Simulation summary

Pd2Mg (Pnma); r2SCAN; volume: 15.3 Å³/atom
SnAlMg (I4/mmm); r2SCAN; volume: 22.0 Å³/atom
Bi4Sc5Te (I4/m); r²SCAN+rVV10; volume: 26.4 Å³/atom
Ga2SbP (P-4m2); HSE06; volume: 24.4 Å³/atom
BiSb2Se4 (R-3m); r²SCAN+rVV10; volume: 28.0 Å³/atom
Bi3Te (Pmm2); r²SCAN+rVV10; volume: 33.7 Å³/atom
PdMg4Y (Pmma); r2SCAN; volume: 22.4 Å³/atom
spinel CdY2Te4; r2SCAN; volume: 35.7 Å³/atom
Ta2NaRbO6 (P4/mmm); r2SCAN; volume: 12.7 Å³/atom
Li2BaPt (R3m); r2SCAN; volume: 24.5 Å³/atom
TlZr2N (P63/mmc); HSE06; volume: 17.5 Å³/atom
CuLu3O6 (P-1); r²SCAN+U+rVV10; volume: 12.1 Å³/atom
Nb3TiC4 (R-3m); r2SCAN; volume: 11.0 Å³/atom
LiSc2Mg8 (I4/mmm); r2SCAN; volume: 22.2 Å³/atom
ferberite (FeWO4) (P2/c); r²SCAN+U+rVV10; volume: 11.2 Å³/atom; vs observed: volume 11.13 Å³/atom (diffraction)
VBa2O4 (P21/c); r2SCAN; volume: 17.3 Å³/atom
BST50 (I4mm); HSE06; volume: 12.4 Å³/atom
MgSrBaTeO6 (P4/nmm); HSE06; volume: 12.9 Å³/atom
calcium tantalum oxynitride (Pmc21); r2SCAN; volume: 12.3 Å³/atom
Hg2Sn2Sb3P (C2); r²SCAN+rVV10; volume: 31.7 Å³/atom
ZnBaAsF (P4/nmm); HSE06; volume: 21.6 Å³/atom
In4PS8 (F-43m); r2SCAN; volume: 22.7 Å³/atom
CrAuTe2 (R3m); r2SCAN; volume: 26.1 Å³/atom
Hf8GeSi7 (P-1); r2SCAN; volume: 17.1 Å³/atom
Cu2Ga2TeS3 (C2); r²SCAN+rVV10; volume: 20.3 Å³/atom
Ba2NaO (Cmme); r²SCAN+rVV10; volume: 44.4 Å³/atom
BiNdO2Br2 (P4/nmm); r2SCAN; volume: 22.0 Å³/atom
PdCa3Si3 (C2/m); r2SCAN; volume: 21.6 Å³/atom
Sc5MgGa3 (P63/mcm); r2SCAN; volume: 20.0 Å³/atom
Zn5Pr (P6/mmm); r2SCAN; volume: 17.4 Å³/atom
calcio-olivine (dicalcium silicate); PBE0; volume: 13.8 Å³/atom; vs observed: volume 13.81 Å³/atom (diffraction)
Cu2Zr3O (P4132); r²SCAN+rVV10; volume: 15.3 Å³/atom